DFT results

At the RPBE level, a (111) film of Ni3Ga (about 8 Å thick, with Ge for the outermost Ga) shows an electronic DOS in a window of about ±0.2 eV centered on the Fermi energy of 1.002 states/eV per atom, a spin polarization around the Fermi energy of -44.51 % and a maximum local spin moment of 0.254 μB.
According to PET-MAD-S 1.6 (machine-learned potential), LiMg2 (#155) has an atomic volume of 21.5 Å³ per atom.
According to r2SCAN meta-GGA, a (100) film of Ti2SiGe (about 7 Å thick (on the ordered crystal's own axes)) has a calculated VBM–CBM gap of 0.00 eV.
At the GGA-PBE level, AlGa2B3N3P3 (#157) shows an incompressibility of 158 GPa.
According to r2SCAN meta-GGA, the (010) YInB2N4 surface (#8) (7.2 Å film) has a calculated VBM–CBM gap of 1.50 eV.
Experimentally, bulk PbI2 (hexagonal, P-3m1) has a band gap of 2.3 eV (300 K, direct). At the HSE06@PBE level, the (001) lead iodide surface (#136) (11.8 Å film) shows a calculated VBM–CBM gap of 2.46 eV.
At the rev-vdW-DF2 level, a neutral vacancy on the Sb sublattice (site 3 of 3) in BiSb3Se3Te3 (#8) (30-atom cell, from the pure elements) shows a defect formation energy of 2.24 eV.
According to GGA-PBE, the (100) ordered Sn0.5Si0.5O2 surface (#5) (9.9 Å film) has a work function φ of 6.93 eV.
According to PET-MAD-S 1.6 (machine-learned potential), the (11-20) surface of LiBSe2 (P3m1) (3.5 Å film) has a surface energy γ of -0.18 J/m2.
According to PBE+D3(BJ), InGaS2 (P-3m1) has an atomic volume of 23.8 Å³ per atom.
At the TPSS level, substitutional Pt (site 1 of 2) in 4H-silver (25% Pt) shows an electronic DOS in a window of about ±0.4 eV centered on the Fermi energy of 0.336 states/eV per atom.
According to GGA-PBE, the (001) Mg2Ag5 surface (#12) (19.8 Å film) has an electronic DOS in a window of about ±0.2 eV centered on the Fermi energy of 0.284 states/eV per atom.
At the GGA-PBE level, Ba on the K site in KLiTe (#129) (1 in 8) (remark: doubtful: the moment doesn't fit the electron count, so bands are partly filled on this k-mesh) shows a M_tot per cell of 0.847 μB and a maximum local spin moment of 0.139 μB.
At the vdW-DF2 level, a two-dimensional (2D) nanosheet of BiCrS2Br2 (#25) (1 layer) shows a net magnetization of 0.50 μ_B/atom.
According to GGA-PBE, the (010) HfIn surface (#62) (4.1 Å film) has an electronic DOS in a window of about ±0.2 eV centered on the Fermi energy of 0.883 states/eV per atom.
At the GGA-PBE level, a neutral vacancy on the O sublattice (site 2 of 3) in ordered Sn0.75Ge0.25O2 (#71) (24-atom cell, from the pure elements) shows a defect formation energy of 3.55 eV.
According to PBEsol+D3(BJ), the (11-20) MgBC surface (#187) (10.0 Å film) has a work function φ of 3.42 eV.
According to GLLB-SC, the (11-20) zinc silicon nitride surface (#160) (6.1 Å film) has a calculated VBM–CBM gap of 3.18 eV.
According to r2SCAN meta-GGA, the (100) SrAuSi3 surface (#107) (4.4 Å film) has a mean NN distance of 2.654 Å, a film thickness measured between the outermost atomic centers of 2.645 Å and a minimum atomic pair distance r_min of 2.464 Å.
According to PBE+D3, Si on the In site (site 4 of 8) in In8Te3Se3S2 (#156) (12.5% Si) (remark: doubtful) has a M_tot per cell of 0.185 μB and a maximum local spin moment of 0.044 μB.
According to PBEsol+D3(BJ), Se on the N site (next to 3 Ge) in ordered Ge1.5Si1.5N4 (#146) (1 in 16) (remark: doubtful) has a M_tot per cell of 0.348 μB and a maximum local spin moment of 0.038 μB.
According to r2SCAN meta-GGA, Zr2Ir (#140) has an atomic volume of 20.4 Å³ per atom.
When CdSe (P63mc) is measured, the volume is 28.05 Å³/atom (diffraction). At the r2SCAN meta-GGA level, cubic cadmium selenide (#216) shows an atomic volume of 29.0 Å³ per atom.
At the rev-vdW-DF2 level, a sheet of SiMoN2H4 (Amm2) (1 layer) shows an energy of cleavage of 0.23 J/m2.
According to WC, the (010) In2GaPAs2 surface (#8) (6.2 Å film) has an electron affinity (EA) of 4.59 eV.
At the GGA-PBE level, Sb2Ga2Se4TeS (#6) (remark: doubtful: it includes the strain energy of another functional's geometry) shows a SbGaSe2Te–SbGaSe2S mixing energy (Pm endmembers as reference) of 17.10 meV/atom.
According to PBEsol+D3(BJ), Mg4SnSiO8 (#216) has a calculated maximum gap around the Fermi energy of 3.174 eV and a calculated highest occupied to lowest unoccupied eigenvalue gap of 3.174 eV.
According to r2SCAN meta-GGA, Zn3CdSe2STe (#25) has an atomic volume of 24.7 Å³ per atom.
According to GGA-PBEsol, the (11-20) CuPt-ordered Ga0.5Al0.5As surface (16.1 Å film) has an ionization energy of 5.14 eV.
According to GGA-PBE, PtCo2Si6 (#71) has an electronic DOS in a window of about ±0.4 eV centered on the Fermi energy of 0.273 states/eV per atom.
At the PBE+D3(BJ) level, CuSnO2 (P4mm) shows a cell length a of 3.848 Å, a lattice constant c of 4.129 Å, a ρ of 5.819 g/cc, a mean NN distance of 2.032 Å and an average interlayer spacing of 4.129 Å.
According to PET-OMAD-S (machine-learned potential), AgInI2 (#140) has an incompressibility of 22 GPa.